Calculated properties

crystal & symmetry & case & functional & remark & result & experimental value \\
\hline
monoclinic Fe$_2$PtPdNi$_8$ & Pm, no. 6 & - & PBE & - & enthalpy of formation -0.06 eV atom⁻¹ & - \\
rutile-type SiO$_2$ & - & neutral fluorine interstitial (F$_{\mathrm{i}}$), biaxial ε$_∥$ = +1.2% on (001), 24 atoms/cell & PBE & - & theoretical largest gap near E$_F$ 3.325 eV; theoretical HOMO-LUMO energy gap ΔE$_{HL}$ 1.009 eV & undoped SiO2 (P42/mnm): optical gap 8.75 eV (single crystal, 290 K, optical absorption threshold) \\
orthorhombic VW$_2$N$_3$ & Amm2, no. 38 & - & r²SCAN & - & lattice constant a 2.797 angstrom; unit-cell parameter b 2.834 angstrom; c 14.63 angstrom & - \\
orthorhombic K$_2$PO$_3$F & Pnma, no. 62 & neutral potassium vacancy (VK) (7-fold site), 28 atoms per supercell & optB86b-vdW & - & total spin magnetic moment of the cell 0.999 Bohr magnetons; maximum atom-resolved spin moment 0.088 Bohr magnetons & - \\
trigonal Mg$_3$Cd$_3$Te$_5$S & P31m, no. 157 & - & PET-MAD-S 1.6+D3(BJ) (machine-learned potential) & - & VRH shear modulus G 13.95 GPa; E$_{Hill}$ 37.66 GPa; largest normal-mode wavenumber at the simulation cell's Brillouin-zone center 316.2 cm-1; ΔE$_{mix}$ vs. P3m1 MgCdS$_2$ and P3m1 MgCdTe$_2$ 3.332 meV/atom & - \\
HfSn3S6Se2 & - & sheet & rev-vdW-DF2 & doubtful: it includes the strain energy of another functional's geometry & enthalpy of mixing from the two-dimensional end members Sn$_2$S$_3$Se and Hf$_2$S$_3$Se of the same structure type 46.02 meV/atom & - \\
tetragonal CoNiSi$_4$(110) slab & I4$_1$/amd, no. 141 & thickness t = 3.8 Å & LDA & - & γ$_{surf}$ 1.89 J m⁻² & - \\
trigonal ordered Cd$_{0.5}$Zn$_{0.5}$S$_{0.75}$Se$_{0.25}$ & P3m1, no. 156 & - & PBEsol & - & lattice constant a 3.978 angstrom; c 13.27 angstrom & - \\